DFT results

According to r2SCAN meta-GGA, the (215) surface of Ti4NbCo5 (space group P4/mmm) has a surface energy γ of 2.66 J m⁻².
According to Eliashberg theory (on r2SCAN's linear response, with PBEsol's spin-orbit correction), hexagonal Zr₅Sb₃S (space group P6₃/mcm, No. 193) has a Sommerfeld constant from r2SCAN with any spin-orbit coupling correction included of 14.87 mJ/(mol K²), a superconducting transition temperature from anisotropic Eliashberg theory in r2SCAN, including any correction for spin-orbit coupling of 1.3 K, an electron-phonon coupling constant of 0.51, a T_c (isotropic Migdal–Eliashberg) of 1.2 K, a defect-free London length λ_L calculated with r2SCAN, including the spin-orbit correction if any of 89 nm and a clean-limit coherence length (r2SCAN, with any SOC correction) of 268 nm.
At the r2SCAN+rVV10 level, wurtzite ZnSe (space group P63mc) shows a shear modulus of 29 GPa and a modulus of elasticity in tension of 77 GPa. In the lab, ZnSe (F-43m) shows a shear modulus of 28.5 GPa (polycrystal). In the lab, ZnSe (zincblende, F-43m) shows a Young's modulus of 67 GPa.
According to r2SCAN meta-GGA, the (213) face of tetragonal Zr₂Zn (space group I4/mmm, No. 139) has a surface energy γ of 1.77 J m⁻².
According to HSE06 hybrid DFT, AgGa5S8 (space group P-4) has an electronic dielectric constant of 5.61, a wavenumber of the lowest optical phonon at the Γ point of 57 cm^-1 and a highest phonon frequency at Γ with the non-analytical term correction of 417 cm^-1.
At the r2SCAN+rVV10 level, orthorhombic Bi₄Se₃S₃ (space group Pmc2₁, No. 26) shows a phonon mean-free-path at a normalised accumulated thermal conductivity of 0.5 at 300 K (Peierls–Boltzmann equation, r²SCAN) of 15.8 nm, a Tr(κ_L)/3 of the isotopically pure material at 300 K (BTE, r2SCAN functional) of 0.99 W m-1 K-1, a four-phonon scattering fraction for heat-carrying modes at 300 K from the Boltzmann transport equation with r2SCAN of 9.3 % and a largest principal value of the r2SCAN BTE lattice thermal conductivity tensor at 300 K of 1.66 W m-1 K-1.
At the r2SCANh, of the electrons alone, at long wavelengths level, monoclinic Na₂NbO₂(AsO₄) (space group C2/c, No. 15) shows an optical birefringence of 0.152 and a real part of the refractive index of 1.754.
According to r2SCAN meta-GGA, orthorhombic La₂GeSi₂ (space group Cmcm, No. 63) has a shear modulus of 44 GPa and a modulus of elasticity in tension of 112 GPa.
At the r2SCAN meta-GGA level, the (110) face of Heusler ScNi₂Al (no spin) shows a work function φ of 3.94 eV.
At the r2SCAN meta-GGA level, HfRh2Au (space group P4/mmm) shows a bulk modulus of 219 GPa.
According to r2SCAN+DMFT at 600 K with a fixed double counting, paramagnetic, with an assumed rate for phonons, tetragonal Fe₅Ag₄ (space group I4/mmm, No. 139) has a dc resistivity ρ at T = 600 K (DMFT) of 131 uOhm cm and a DMFT thermopower in the paramagnetic state at 600 K of -1 uV/K.
According to r2SCAN meta-GGA, orthorhombic CuMg₂InS₄ (space group Pmn2₁, No. 31) (temperature: 300) has a largest principal value of the r2SCAN BTE lattice thermal conductivity tensor at 300 K of 6.90 W m-1 K-1, a Tr(κ_L)/3 of the isotopically pure material at 300 K (BTE, r2SCAN functional) of 6.33 W m-1 K-1, a four-phonon scattering fraction for heat-carrying modes at 300 K from the Boltzmann transport equation with r2SCAN of 14.1 %, a phonon mean-free-path at a normalised accumulated thermal conductivity of 0.5 at 300 K (Peierls–Boltzmann equation, r²SCAN) of 146.6 nm, a r2SCAN phonon thermal conductivity in the a direction at 300 K from Boltzmann transport theory of 6.90 W m-1 K-1 and a r2SCAN lattice thermal conductivity κ_L in the b direction at 300 K from the phonon Boltzmann equation of 5.40 W m-1 K-1.
At the r2SCAN meta-GGA level, eta-Nb3Fe3N (space group Fd-3m) shows a largest atomic magnetic moment of 2.74 μB, a saturation magnetic polarisation J_s of 0.87 T, an abs(P(E_F)) of 89 % and an energy change from FM to the most stable non-FM ordering of 87 meV per magnetic atom.
According to HSE06 hybrid DFT, tetragonal potassium perrhenate (KReO₄) (space group I4₁/a, No. 88) has a theoretical energy band gap of 5.87 eV.
At the TASK level, 3C-silicon carbide (space group F4̄3m, No. 216) shows a TASK-calculated energy separation between the lowest direct gap and the fundamental gap of 3.55 eV.
According to r2SCAN+rVV10, tetragonal holmium phosphate (HoPO₄) (space group I4₁/amd, No. 141) has an E_f of -3.39 eV atom⁻¹. Experimentally, it has a formation enthalpy of -1972 kJ/mol (powder, 298.15 K, oxide-melt solution calorimetry).
At the r2SCAN meta-GGA level, monoclinic Mg₂Ag₅ (space group C2/c, No. 15) shows an electron-phonon resistivity at 300 K along the direction of highest conductivity of 3.88 uOhm cm.
According to r2SCAN meta-GGA, ThZnAsN (space group P4/nmm) has a crystal density of 8.47 g/cc, an energy above the convex hull of competing phases of -157 meV atom⁻¹ and an energy of cohesion of 5.07 eV atom⁻¹.
At the r2SCAN+rVV10 level, double perovskite tricalcium tungstate shows a bulk modulus of 136 GPa.
According to HSE06 with spin-orbit coupling where it matters, over all directions, InSn2Br5 (space group I4/mcm) has a conduction-band effective mass of 0.45 m_0.
According to HSE06 hybrid DFT, cubic barium fluoride (space group Fm3̄m, No. 225) has a theoretical lowest direct bandgap of 8.87 eV and a bandgap calculated with spin–orbit coupling (SOC) of 8.74 eV. Experimentally, it has a smallest direct gap of 11.0 eV (far-UV reflectance) and a band gap of 10.5 eV.
At the GGA-PBEsol level, rhombohedral HfZrN₂ (space group R3̄m, No. 166) shows a crystal density of 10.65 g/cc, an energy above the convex hull of competing phases of 28 meV atom⁻¹ and a total density of states (TDOS) at E_F of 0.31 per eV per atom.
According to linear response in r2SCAN, orthorhombic IrCuAl₂ (space group Cmme, No. 67) has an electron-phonon coupling constant λ (r2SCAN) of 0.20.
According to r2SCAN meta-GGA, the (311) surface of Hf2MoIr (space group Fm-3m) has a surface energy γ of 2.42 J m⁻².
At the r2SCAN meta-GGA level, tetragonal Pr₂HgO₂ (space group I4/mmm, No. 139) shows a shear modulus of 26 GPa and a modulus of elasticity in tension of 70 GPa.
At the r2SCAN+rVV10 level, orthorhombic Y₂Ge (space group Cmcm, No. 63) shows an E_f of -0.76 eV atom⁻¹.
According to r2SCAN meta-GGA, half-Heusler LaPdBi has a r2SCAN phonon thermal conductivity in the a direction at 300 K from Boltzmann transport theory of 2.67 W m-1 K-1, a r2SCAN lattice thermal conductivity κ_L in the b direction at 300 K from the phonon Boltzmann equation of 2.67 W m-1 K-1, a κ_L,c(300 K) from DFT (r2SCAN) + phonon BTE of 2.67 W m-1 K-1, a phonon mean-free-path at a normalised accumulated thermal conductivity of 0.5 at 300 K (Peierls–Boltzmann equation, r²SCAN) of 16.9 nm, a Tr(κ_L)/3 of the isotopically pure material at 300 K (BTE, r2SCAN functional) of 2.69 W m-1 K-1 and a four-phonon scattering fraction for heat-carrying modes at 300 K from the Boltzmann transport equation with r2SCAN of 17.0 %.
At the linear response in r2SCAN level, hexagonal SrNi₃Ga₂ (space group P6/mmm, No. 191) shows an electron-phonon coupling constant of 0.20.
At the r2SCANh level, monoclinic indium disilicate (In₂Si₂O₇) (space group C2/m, No. 12) shows a V/N of 11.9 Å^3/atom. Experiment gives In2Si2O7 (C2/m) a volume of 11.89 Å³/atom (300 K, diffraction).
At the r2SCAN meta-GGA level, epsilon-dititanium nitride (space group P4₂/mnm, No. 136) shows a crystal density of 4.92 g/cc, an energy above the convex hull of competing phases of -53 meV atom⁻¹ and a total density of states (TDOS) at E_F of 0.46 per eV per atom. In the lab, it shows a density of 4.91 g/cm³ (X-ray density).
At the r2SCAN+rVV10 level, tetragonal Sc₄MgIn₃ (space group I4/mmm, No. 139) shows a bulk modulus of 70 GPa.
According to r2SCAN+rVV10, tetragonal ZnBeTe₂ (space group I4̄2d, No. 122) has a theoretical lowest direct bandgap of 2.41 eV.